Task: estimate the GFN1-xTB (tight binding) result for orthorhombic Ir₇Pt in Fmm2 (ε_[001] = +1.5%, uniaxial).
Answer: volume 15.9 Å^3/atom

In the lab, MgMoO4 (C2/m) shows a volume of 13.23 Å³/atom (293 K, diffraction).
Task: estimate the SevenNet-l3i5 (machine-learned potential) result for wolframite-type MgMoO₄ in P2/c.
Answer: volume 11.4 Å^3/atom

Q: What does PBEsol give for monoclinic Rb₂PbCd₂Se₄ in C2/m (P = 4 GPa)?
A: The volume is 27.1 Å^3/atom.

Task: estimate the PET-OMat-S+D3(BJ) (machine-learned potential) result for SbS in P-3m1 (-1% biaxial strain in the (0001) plane).
Answer: volume 24.8 Å^3/atom

Task: estimate the r2SCAN+SOC result for orthorhombic Ta₁₂RhAuSb₂ in Pmm2 ((001) biaxial strain, ε = +0.8%).
Answer: volume 18.0 Å^3/atom

In the lab, Cs2O (R-3m) shows a volume of 33.10 Å³/atom (diffraction).
Task: estimate the MACE-MPA-0 (machine-learned potential) result for anti-CdCl2-type Cs₂O.
Answer: volume 38.3 Å^3/atom

Task: estimate the PBEsol result for rhombohedral Ga₃AlBSb₅ in R3m.
Answer: volume 26.5 Å^3/atom

Q: What does LDA give for cubic Zr₃P₄ in I4̄3d?
A: The volume is 16.7 Å^3/atom.